DFT results

| Crystal | Symmetry | Functional | Remark | Result | experimental value |
|---|---|---|---|---|---|
| SrCd2In2 | I4/mmm | DFT (PBEsol) | - | computed Eg 0.00 eV | - |
| Na₂SiTe₃ | P1̄ | r2SCAN+rVV10 | - | computed lowest direct bandgap 1.39 eV | - |
| GaAsO₄ (gallium arsenate) | I4̄ | DFT (PBEsol) | - | enthalpy of formation -1.53 eV atom⁻¹ | GaAsO4 (P3121): formation enthalpy = -240.6 kcal/mol (298 K) |
| B₂BaF₂O₃ | P321 | DFT (r2SCAN) | without LO-TO splitting | highest Γ-point phonon frequency 1056 cm^-1 | - |
| SrCaTl | Pnma | DFT (PBEsol) | - | total magnetic moment per atom 0.00 μB/atom | - |
| AgBr₃Ge | R3c | r2SCAN+rVV10 | - | static k value 18.9 | - |
| CaMg2N2 | P-3m1 | DFT (r2SCAN) | - | computed Kane parameter Ep for the transition across the lowest direct bandgap 4.03 eV | - |
| Br₉Cs₃Sn₂ | Pnma | hybrid DFT (HSE06) | - | computed lowest direct bandgap 0.96 eV | - |
| SrTl | Pm3̄m | DFT (r2SCAN) | - | width of the transparency window above the lowest plasmon 0.00 eV; spectral bandwidth of optical hyperbolicity 0.00 eV; CIELAB chroma C*ab 16; L* 79; a* (+ red, − green) 16; CIELAB b* -3 | - |
| Mn2RuRh | Fm-3m | DFT (r2SCAN) | - | V/N 13.6 Å³ per atom | - |
| SrCa2MgSn2 | Pmm2 | DFT (r2SCAN) | - | computed lowest direct bandgap 0.58 eV | - |
| IInTe | Cmc2₁ | HSE06+D3 | - | computed lowest direct bandgap 2.19 eV; volumetric mass density 5.67 g cm⁻³; decomposition energy (negative if stable) -26 meV per atom | IInTe (monoclinic, P21/c): density = 5.07 g/cm³ (experimental density, not X-ray) |
| MgO₂Zn | Pna2₁ | DFT (r2SCAN) | - | volumetric mass density 4.28 g cm⁻³; decomposition energy (negative if stable) 52 meV per atom; E_coh per atom 4.47 eV atom⁻¹ | - |
| RbSeO2F | Cm | DFT (r2SCAN) | - | V/N 18.4 Å³ per atom | - |
| V₂O₅ (vanadium pentoxide) | Cmcm | hybrid DFT (HSE06) | - | computed lowest direct bandgap 1.08 eV | V2O5 (Pmmn): smallest direct gap = 2.3 eV (powder, diffuse reflectance) |
| PbLuInS4 | Pnma | DFT (r2SCAN) | without LO-TO splitting | highest Γ-point phonon frequency 341 cm^-1 | - |
| GeClF | P21/c | r2SCAN+rVV10 | - | V/N 21.0 Å³ per atom | - |
| wolframite-type ScNbO4 | P2/c | r2SCAN+rVV10 | - | min. optical phonon freq. 142 cm^-1; maximum zone-center phonon frequency with LO-TO splitting 858 cm^-1 | - |
| CsO₈S₂Sc | P3̄ | r2SCAN+rVV10 | - | volumetric mass density 3.25 g cm⁻³; decomposition energy (negative if stable) -39 meV per atom; E_coh per atom 5.10 eV atom⁻¹ | CsO8S2Sc (trigonal, anhydrous alum type, P321): density = 3.065 g/cm³ (293 K, pycnometry) |
| AlB₂O₆Rh | R3̄ | DFT (r2SCAN) | - | total magnetic moment per atom 0.00 μB/atom | - |
| B₂La₃N₃Ni₂ | I4/mmm | DFT (r2SCAN) | - | enthalpy of formation -1.15 eV atom⁻¹ | - |
| Li2HgO2 | I4/mmm | r2SCAN+D4 | - | volumetric mass density 7.18 g cm⁻³; decomposition energy (negative if stable) 112 meV per atom | - |
| Ge2As2Se3S2 | P-3m1 | r2SCAN+rVV10 | without LO-TO splitting | highest Γ-point phonon frequency 285 cm^-1 | - |
| As₂LaLi₃ | P3̄m1 | DD-r2SCANH with spin-orbit coupling | - | computed Eg 1.04 eV | - |